DFT results

Formula	Space group	Method	Result	experimental value
tetragonal MnCuAs	-	r2SCAN meta-GGA	largest sphere-integrated spin magnetic moment 3.97 Bohr magnetons	MnCuAs (tetragonal Cu2Sb type, P4/nmm): ordered moment 3.6 μB (film, for Mn, 300 K, neutron diffraction)
La2YCo	Pnma, no. 62	r2SCAN meta-GGA	largest sphere-integrated spin magnetic moment 0.77 Bohr magnetons; splitting between spin-up and spin-down bands averaged over the top 1 eV of filled states 0.036 eV; mean spin-splitting energy over the first 1 eV of the unoccupied bands 0.035 eV; maximum spin polarisation of the current 21 %; altermagnetic stabilisation energy, min E_other − min EAM 2.5 meV per magnetic atom	-
K2Ag3Br8	C2/m, no. 12	r2SCAN+rVV10	largest sphere-integrated spin magnetic moment 0.17 Bohr magnetons	-
ScCo2Al	P4/mmm, no. 123	r2SCAN meta-GGA	largest sphere-integrated spin magnetic moment 0.96 Bohr magnetons; altermagnetic stabilisation energy, min E_other − min EAM -12 meV per magnetic atom	-